Simulation summary

Experiment gives unstrained Ba2CaIrO6 (Fm-3m) a volume of 14.63 Å³/atom (298 K, diffraction). When Ba2CaIrO6 (space group Fm-3m) (+2.4% uniaxial strain along [001]) is calculated with DFT-PBE (remark: not the ground state), the volume is 15.3 Å³ per atom. When NiRuSi (space group F-43m, #216) is calculated with DFT (LDA), the volume is 13.2 Å³ per atom.